Simulation summary

crystal; space group; method; volume per atom [Å^3/atom]; measured
MoMnSc2O6; R3; PET-OMat-S (machine-learned potential); 12.1; -
vacancy-ordered double perovskite rubidium hexachlorostannate; -; OFR2; 27.6; volume 28.94 Å³/atom (diffraction)
AlAg; Pm-3m; PBEsol; 16.2; AlAg (R-3m): volume 17.18 Å³/atom (diffraction)
GaTa4Te3SeS4; R3m; r2SCAN+SOC; 23.9; -
Zn4P2SbAs5; Cm; PET-OMAD-S (machine-learned potential); 22.2; -
GaSc3YN5; Imm2; SevenNet-l3i5 (machine-learned potential); 12.0; -
Ga5N2As2Sb; R3m; MACE-MPA-0 (machine-learned potential); 19.4; -
iridium (Ir); R-3m; MEAM (force field); 14.2; Ir (Fm-3m): volume 14.15 Å³/atom (diffraction)
Cu3Ti; Fm-3m; EAM (force field); 13.7; -
Ca5MgS6; C2/m; MACE-MPA-0 (machine-learned potential); 22.5; -
Sr2GeAs2; P21/c; PET-OMAD-S (machine-learned potential); 26.9; -
MnW3V4; P4/mmm; PBEsol; 13.5; -